First-principles data

| formula | space group | functional | volume [Å³/atom] | measured |
|---|---|---|---|---|
| Sn3SbTe2 | Immm | r2SCAN+rVV10 | 30 | - |
| Li2PtSi | F-43m | DFT-r2SCAN | 13 | - |
| delafossite YCuO2 | R-3m | DFT-r2SCAN | 15 | - |
| Ti6Ta5NbN14 | P1 | DFT-r2SCAN | 11 | - |
| CuCrS2 | P3m1 | r2SCAN+rVV10 | 16 | CuCrS2 (R3m): volume = 16.35 Å³/atom (300 K, diffraction) |
| Rb3MoO4 | P2_1/c | r2SCAN+U | 21 | - |
| ordered Mg0.25Cd0.5Zn0.25Sb | Pc | DFT-HSE06 | 28 | - |
| Si7C | P-43m | DFT-r2SCAN | 17 | - |
| CaNpO4 | Cmmm | r2SCAN+U | 15 | - |
| LaIr3SiB | P-6m2 | DFT-r2SCAN | 15 | - |
| SrAl2O4 | C2 | DFT-r2SCAN | 14 | SrAl2O4 (P21): volume = 13.71 Å³/atom (diffraction) |
| ordered Hf0.5Ti0.5N | I4_1/amd | DFT-r2SCAN | 11 | - |
| Sn19Ge4 | I-43m | DFT-r2SCAN | 36 | - |
| Sc5MgRe4 | P4/mmm | DFT-PBEsol | 18 | - |
| LiZnVO4 | R3 | r2SCAN+U | 13 | - |
| Cu3NiPd2O6 | Pmna | DFT-r2SCAN | 11 | - |
| Cs4KSiBiAs2 | P2_1/m | DFT-r2SCAN | 42 | - |
| La3RuN4S | Pnma | DFT-r2SCAN | 17 | - |
| CaZnBr4 | Pnma | r2SCAN+rVV10 | 31 | - |
| CsBaSb | P63/mmc | DFT-r2SCAN | 43 | - |
| rock-salt MnO | - | r2SCAN+U | 11 | volume = 10.96 Å³/atom (diffraction) |
| Ti2NbSi | Cmcm | DFT-r2SCAN | 16 | - |
| YTh2N | P6_3/mmc | DFT-r2SCAN | 27 | - |
| In4Se2S3 | C2/m | r2SCAN+rVV10 | 23 | - |
| BaCa2PN | P6_3/mmc | DFT-r2SCAN | 24 | - |
| ZnGeN2 | Pca2_1 | DFT-r2SCAN | 11 | ZnGeN2 (Pna21): volume = 11.40 Å³/atom (diffraction) |
| K6ThB48 | Pm-3m | DFT-r2SCAN | 11 | - |
| TiVO3 | R32 | r2SCAN+U | 10 | - |
| TlAgZn2As2Se6 | I222 | DFT-r2SCAN | 26 | - |
| NaScS2 | R-3m | r2SCAN+rVV10 | 20 | - |
| thortveitite (Sc2Si2O7) | - | r2SCAN+rVV10 | 11 | volume = 11.47 Å³/atom (diffraction) |
| C15 TaCr2 | - | DFT (LDA) | 13 | TaCr2 (P63/mmc): volume = 14.11 Å³/atom (diffraction) |